Computed values

HSE12 gives GaIn4PAs4 (R3m) a volume of 26.6 Å³/atom. r²SCAN predicts that Co2NiSi3P6 (C2) has a volume of 16.5 Å³/atom. r²SCAN gives HfZnO3 (Pnma) a volume of 11.3 Å³/atom. HSEsol predicts that ScAgCd2 (Fm-3m) (+0.8% biaxial strain in the (111) plane) has a volume of 19.4 Å³/atom. LAK gives Pd2ZrP2 (P-3m1) a volume of 17.2 Å³/atom. r²SCAN+D3(BJ)-ATM gives V3WC4 (P-6m2) a volume of 9.5 Å³/atom. vdW-DF3-opt2 predicts that zinc-blende GaSb has a volume of 29.1 Å³/atom. PET-OMat-S+D3(BJ) (machine-learned potential) gives TeSe2 (C2) (uniaxial strain ε = -3% along [010]) (remark: doubtful: it relaxed to a cell whose proportions differ from the given one's by over 8%) a volume of 26.6 Å³/atom. PBEsol predicts that ZnMgO2 (I4_1/amd) (at 5 GPa) has a volume of 9.3 Å³/atom. PET-OMat-S+D3(BJ) (machine-learned potential) predicts that WYN3 (R3c) (at 2.5 GPa) has a volume of 12.0 Å³/atom. mBEEF gives Nb3Ti2N5 (P-6m2) (remark: doubtful) a volume of 10.4 Å³/atom. optB88-vdW predicts that In2AlGaNAs3 (Pmm2) has a volume of 23.1 Å³/atom. HSE06 predicts that YCu3Ga2 (Cmmm) has a volume of 15.9 Å³/atom. LDA gives AlSrF6 (Fm-3m) a volume of 17.7 Å³/atom. r²SCAN predicts that Ga2Ca3O6 (I4/mmm) (at 9 GPa) has a volume of 11.5 Å³/atom. r²SCAN gives In2Ga2N3Sb (R3m) a volume of 17.3 Å³/atom. r²SCAN gives AlWN3 (P21/m) a volume of 13.0 Å³/atom. GAM predicts that GaBaSi (P-6m2) has a volume of 27.8 Å³/atom. PET-OMat-S (machine-learned potential) predicts that FeVO3 (R3c) has a volume of 10.6 Å³/atom. HSE06+D3(BJ) predicts that Ti2Zr2Se3S5 (Cm) has a volume of 20.5 Å³/atom. rMS-RPBEl gives NbRuNiAl (F-43m) a volume of 14.1 Å³/atom. r²SCAN gives wolframite-type TaGaO4 (P2/c) (-1.2% biaxial strain parallel to (001)) a volume of 10.4 Å³/atom. LDA predicts that In2Cd2O5 (R3m) has a volume of 14.4 Å³/atom. PBEsol gives Ti4CN3 (P-3m1) a volume of 9.5 Å³/atom. MACE-MPA-0 (machine-learned potential) gives K2Li4BiSb (Pmm2) a volume of 28.7 Å³/atom. LAK predicts that InB3N4 (P-43m) has a volume of 8.2 Å³/atom. LDA predicts that IrNb (P4/mmm) (uniaxial strain ε = -0.5% along [100]) has a volume of 15.3 Å³/atom. When unstrained IrNb (P4/mmm) is measured, the volume is 15.67 Å³/atom (diffraction). r²SCAN+SOC predicts that Ga5IrZr3 (P-62m) has a volume of 17.3 Å³/atom. HSE06 predicts that Ga2B4As3Sb3 (P3m1) (+2% biaxial strain in the (0001) plane) has a volume of 19.4 Å³/atom. LDA gives SnVTa (Imma) a volume of 16.8 Å³/atom. optPBE-vdW predicts that Cd2ZnC3N6 (C2/m) (-1% biaxial strain parallel to (010)) has a volume of 12.7 Å³/atom. PET-OMat-S+D3(BJ) (machine-learned potential) predicts that half-Heusler PtTiGe (F-43m) has a volume of 17.4 Å³/atom.